First-principles data

Os$_{3}$Ti$_{2}$Sb$_{2}$ in R3m, rhombohedral / r2SCAN / volume 17 Å³/atom
beryllium tungstate in F$\bar{4}$3m, cubic / r2SCAN / volume 20 Å³/atom
Ga$_{2}$Zn$_{2}$Na in I4/mmm, tetragonal / r2SCAN / volume 19 Å³/atom
SrAlSiH in P3m1 / HSE06 / volume 19 Å³/atom
SnZnSrSe$_{4}$ in I222, orthorhombic / r²SCAN+rVV10 / volume 28 Å³/atom
SrAg2GeS4 in I222 / r²SCAN+rVV10 / volume 22 Å³/atom
HgAlS2 in C2/m / r²SCAN+D4 / volume 24 Å³/atom
BeHg$_{3}$F$_{4}$ in I$\bar{4}$, tetragonal / optB86b-vdW / volume 20 Å³/atom
Bi$_{3}$LiS$_{5}$ in C2/m, monoclinic / r²SCAN+rVV10 / volume 24 Å³/atom
TiTaO4 in Cmmm / r²SCAN+rVV10 / volume 11 Å³/atom
ThTeS in Pnma, orthorhombic / r²SCAN+rVV10 / volume 26 Å³/atom
CoBiSr$_{2}$O$_{6}$ in P$\bar{1}$, triclinic / r²SCAN+U / volume 13 Å³/atom
InBaKSb$_{2}$ in Ima2, orthorhombic / HSE06 / volume 39 Å³/atom
double perovskite Ba$_{2}$NaIO$_{6}$ / r2SCAN / volume 15 Å³/atom
SnPbI$_{4}$ in Pmm2, orthorhombic / HSE06+D3 / volume 40 Å³/atom
TmPt₂B in P6₂22, No. 180 / r2SCAN / volume 16 Å³/atom
CdZr$_{4}$C$_{3}$ in R$\bar{3}$m, rhombohedral / r2SCAN / volume 16 Å³/atom
ordered Mg$_{0.5}$Zn$_{0.5}$Ag in P4/mmm, tetragonal / r2SCAN / volume 17 Å³/atom; vs expt.: Mg0.5Zn0.5Ag (Fm-3m): volume = 16.78 Å³/atom (diffraction)
TaO$_{2}$I in Cmcm, orthorhombic / r2SCAN / volume 20 Å³/atom
La6B2C3Br3 in P2/m / r2SCAN / volume 23 Å³/atom
Al$_{2}$YC$_{2}$ in P6$_{3}$/mmc, hexagonal / r2SCAN / volume 13 Å³/atom
LuSbO$_{4}$ in C2/c, monoclinic / r2SCAN / volume 12 Å³/atom
AlYCO in R$\bar{3}$m, rhombohedral / r²SCAN+rVV10 / volume 13 Å³/atom
Cs2SnBiAs in C2/m / r2SCAN / volume 45 Å³/atom